First-principles data

| Compound | Space group | System | Functional | Remark | Result | measured |
|---|---|---|---|---|---|---|
| Bi2PbTe2Se2 | P2/m | uniaxial strain ε = -3% along [100] | GFN1-xTB (tight binding) | - | strain-induced change in total energy 2.899 meV per atom; tension-positive uniaxial stress -1.093 GPa | - |
| CoNi2Cu2 | Imm2 | - | MACE-MPA-0 (machine-learned potential) | - | lowest Γ-point phonon frequency excluding acoustic modes (imaginary reported as negative) 105.9 cm⁻¹ | - |
| Al4CO4 | Cmc2_1 | under biaxial strain of +2% in the (001) plane | HSE06 | - | lattice parameter a 5.848 angstrom; b-axis lattice constant 8.723 angstrom; c 8.941 angstrom; crystal density 2.679 g/cm3; average nearest-neighbor distance 1.812 angstrom; minimum first-shell distance around C 1.914 angstrom | Al4CO4 (Cmc21): a = 5.76, b = 8.537, c = 9.121 Å (diffraction, on the paper's own axes) |
| ordered Sr2Al2.5Ga0.5 | Amm2 | - | rMS-RPBEl | - | average DOS within approximately ±0.2 eV of the Fermi level 0.582 states/eV per atom | - |
| C6H6IAs | P2_1/m | - | HSE06+D3 | - | average distance from the As site to its 2 nearest neighbors 1.844 angstrom | - |
| PdCo3GeSi3 | R3 | at 10 GPa | WC | - | average DOS within approximately ±0.2 eV of the Fermi level 0.423 states/eV per atom | - |
| C2Cl3N | Cmc2_1 | at 3 GPa | HSE06+BSE | - | lowest direct exciton binding energy 1.833 eV; energy of the lowest optically active exciton 5.066 eV; refractive index at 589 nm including excitonic effects 1.865 | - |
| Sc2TiN3 | Cmcm | - | r²SCAN | doubtful | energy difference ΔE with respect to the I4/mmm ordered configuration -0.116 meV per atom | - |
| Pt3W | P6_3/mmc | in the WRh3 lattice | WC | - | calculated energy gap 0.00 eV | - |
| WFeCo4Al2 | R-3m | - | MACE-MPA-0 (machine-learned potential) | without LO-TO splitting | ω_max(Γ) 326 cm⁻¹ | - |
| NiLuSi | I4_1md | - | HSE06 | - | calculated energy gap 0.00 eV | - |
| Au2ZnSiS4 | Pc | - | N12 | doubtful: it includes the strain energy of another functional's geometry | E_f -0.36 eV/atom | - |
| CuAg3Co3Rh | P-4m2 | - | MACE-MPA-0 (machine-learned potential) | - | E_f 0.34 eV/atom | - |
| Be2Si2P3As | C2 | - | sX-LDA | - | calculated min. direct gap 1.406 eV; hole effective mass mh* harmonically averaged over directions 0.283 m0 | - |
| Ag2CdSiTe4 | Aem2 | - | optPBE-vdW | doubtful: it includes the strain energy of another functional's geometry | energy difference ΔE with respect to the I-42m ordered configuration 59.48 meV per atom | - |
| Ge3Si2C | P3m1 | +3% strain along the [0001] axis, no transverse cell relaxation | r²SCAN | - | average DOS within approximately ±0.4 eV of the Fermi level 0.129 states/eV per atom; strain-induced change in total energy 12.03 meV per atom; tension-positive uniaxial stress 6.855 GPa | - |